Computed values

PET-OMat-S (machine-learned potential) predicts that Sn6InCu3Au2 (R-3, #148) has a bulk elastic modulus of 60 GPa.
MACE-MPA-0 (machine-learned potential) predicts that a 2D slab of NiPd3Se8 (C2/m, #12) (thickness 1 layer) (remark: doubtful: it includes the strain energy of another functional's geometry) has a ΔE_f of -0.22 eV per atom.
r2SCAN gives Cd2Cu2Ba2S5(100) surface (C2/m, #12) (d_slab = 6.6 Å) a theoretical energy gap of 1.37 eV. Measurements on bulk Cd2Cu2Ba2S5 (C2/m) find a band gap of 2.21 eV (UV-vis diffuse reflectance).
PBEsol predicts that Cu2Pt3(110) surface (P4/m, #83) (d_slab = 12.9 Å) has an E_vac − E_F of 5.02 eV.
r2SCAN+rVV10 gives a Ru atom occupying a Ta lattice site in TaBiBa2O6 (C2/m, #12) (1/4 substitution) (remark: doubtful: it includes the strain energy of another functional's geometry) a substitutional energy of 7.19 eV.
LDA predicts that a (110) film of Ca3Ga4Si2 (about 8 Å thick (on the ordered crystal's own axes), with Sr for the outermost Ca) has an E_vac − E_F of 3.80 eV.
optPBE-vdW gives ordered Cs0.5K0.5PtO2(010) surface (Amm2, #38) (d_slab = 12.7 Å) (remark: doubtful: it includes the strain energy of another functional's geometry) a surface energy σ of 0.25 J/m².
mBEEF gives NbVP8 (C2) (remark: doubtful: it includes the strain energy of another functional's geometry) a ΔE_f of -0.32 eV per atom.
r2SCAN predicts that the (10-10) surface of CoPt2 (P-62m) (12.6 Å film) has an E_vac − E_F of 5.16 eV.
LDA predicts that ZnNaKSe2(001) surface (C2/c, #15) (d_slab = 5.4 Å) has an electron affinity χ of 2.50 eV.
r2SCAN predicts that Si substituting for N in InGaNSb (Pmn21) (1 in 8) has a DOS within ~0.4 eV of E_F of 0.099 states/eV per atom.
LDA gives Al6FeY2 (Fm-3m, #225) (remark: doubtful) a magnetization M of 0.00 μ_B/atom.